Computed values

Compound & Symmetry & Case & Theory & Remark & Result & experiment \\
\hline
cubic TiV3Co8Sn4 & Pm-3m & - & PBEsol & doubtful & formation energy -0.20 eV/atom & - \\
rhombohedral PtAg3Cu4 & R3m & - & PET-OMat-S (machine-learned potential) & without LO-TO splitting & highest zone-center phonon frequency 245 cm-1 & - \\
monoclinic tantalum diarsenide (TaAs2) & C2/m & (110) surface, 9.5 Å thin film & PBEsol & doubtful: it includes the strain energy of another functional's geometry & surface energy 1.61 J/m2 & - \\
monoclinic CoC2N2S2 & C2/m & - & r2SCANh & - & net magnetic moment 0.14 μB/atom & - \\
orthorhombic carbon dioxide (CO2) & Ima2 & substitutional P impurity at the O site (site 2 of 3), doped with 6.25% phosphorus & LDA & - & net spin moment of the cell 1 μB; largest spin moment on one atom 0.722 μB & - \\
monoclinic W3Mo2 & C2/m & (100) surface, 7.0 Å thin film & PBE & - & surface energy 3.60 J/m2 & - \\
CuPt-ordered InGaP2 & - & (11-20) surface, 4.0 Å thin film & r2SCAN & - & ionization energy 5.75 eV & - \\
monoclinic Ge2BiSbTe5 & Cm & - & HSE06 & - & calculated band gap 0.27 eV & - \\
tetragonal BaPdF4 & I4/mcm & neutral Ba vacancy defect, 24-atom host supercell & PBE & - & net spin moment of the cell 2 μB; largest spin moment on one atom 0.301 μB & - \\
GeAsSe & Pnna & sheet, 2 layers & PBE+D3(BJ) & - & mean distance to the nearest neighbour 2.412 Å; height between the outermost atoms 9.223 Å; mean spacing of the layers 5.823 Å & - \\
trigonal Ga2Al2Sb3As & P3m1 & - & PBEsol & doubtful: the cell and its end members may not have kept one structure & energy of mixing from GaAlSb2 and GaAlAs2 in the P3m1 structure 16.58 meV/atom & - \\
aluminum (Al) & - & (001) surface, 6.0 Å thin film & PBEsol & - & mean distance to the nearest neighbour 2.837 Å; distance between the film's outermost nuclei 4.200 Å; shortest distance between two atoms 2.837 Å & - \\
tetragonal K3Ta2NbO9 & P4/mmm & - & HSE06 & - & calculated widest gap near the Fermi level 2.910 eV; calculated gap between filled and empty levels 2.910 eV & - \\
titanium monoselenide (TiSe) & - & (100) thin film, around 10 Å in thickness & MS2 & - & density of states within about 0.2 eV of the Fermi level 0.762 states/eV per atom & - \\
monoclinic In4TeSe2S & Pm & 2D sheet, 2-layer stack & PBE+D3(BJ) & doubtful & ionization energy 5.65 eV & - \\
YPbPS & - & (110) film, about 12 Å thick (on the ordered crystal's own axes) & revPBE & doubtful & work function 3.19 eV & - \\
platinum (Pt) & - & - & PBEsol & - & lattice constant a 3.917 Å; density 21.57 g/cm³; mean distance to the nearest neighbour 2.769 Å; mean distance from Pt to its 12 nearest neighbours 2.769 Å & a = 3.923 Å (fcc, 298 K, X-ray diffraction), density = 21.4 g/cm³ (fcc, 293 K) \\
hexagonal palladium(II) selenide (PdSe) & P63/mmc & (10-10) surface, 9.9 Å thin film & PW91 & - & density of states within about 0.2 eV of the Fermi level 0.539 states/eV per atom & - \\
demicheleite-(I) (bismuth sulfoiodide) & - & substitutional Pb impurity at the Bi site, 1 in every 8 substituted & MACE-MPA-0+D3(BJ) (machine-learned potential) & - & substitution energy 0.06 eV & - \\
Sr2HfSiO6 & Fm-3m & (110) surface, 8.2 Å film & PBEsol & - & ionization energy 5.19 eV & - \\
monoclinic BiSbTe3 & P2/m & 2D sheet, 2-layer stack & PBE+D3(BJ) & - & cleavage energy 0.45 J/m2 & - \\
SnSiO4 & P2 & - & r2SCAN & doubtful: it includes the strain energy of another functional's geometry & formation energy -2.24 eV/atom & - \\
tetragonal Nb4C5 & I4/m & - & PW91 & - & density of states within about 0.4 eV of the Fermi level 0.399 states/eV per atom & - \\
monoclinic SnPtSe4 & P2/c & 2D sheet, 2-layer stack & rev-vdW-DF2 & - & calculated smallest direct gap 0.992 eV & - \\
trigonal Hf4TaS6Te4 & P-3m1 & neutral S self-interstitial, 45-atom supercell, elemental reference states & rVV10 & - & formation energy 2.48 eV & - \\
brookite titanium dioxide & Pbca & - & PBEsol & - & volume 10.7 Å³/atom & volume = 10.72 Å³/atom (diffraction) \\
hexagonal LaCeBr6 & P-6 & substitutional S impurity at the Br site (next to 8 Br, 1 Ce and 2 La), doped with 16.7% sulfur & PBEsol & - & net spin moment of the cell 0.000 μB; largest spin moment on one atom 0.000 μB & - \\
monoclinic Ti2GeO6 & C2 & - & PBEsol & - & static dielectric constant 7.2 & - \\
SC16 aluminum arsenide & - & neutral antisite As on the Al sublattice, 32-atom host supercell & PBEsol & - & mean outward shift of the defect site's first shell of neighbours 0.027 Å; largest shift of a host atom 0.310 Å & - \\
PdNiSi & P3m1 & (11-20) surface, 7.9 Å film & r2SCAN & doubtful: it includes the strain energy of another functional's geometry & surface energy 1.41 J/m2 & - \\
HfTiTaNbB8 & Pmmm & - & PBE & doubtful: it includes the strain energy of another functional's geometry & formation energy -0.86 eV/atom & - \\
monoclinic Ag2Ni3Sn2 & C2/m & - & PET-OMat-S (machine-learned potential) & without LO-TO splitting & highest zone-center phonon frequency 231 cm-1 & - \\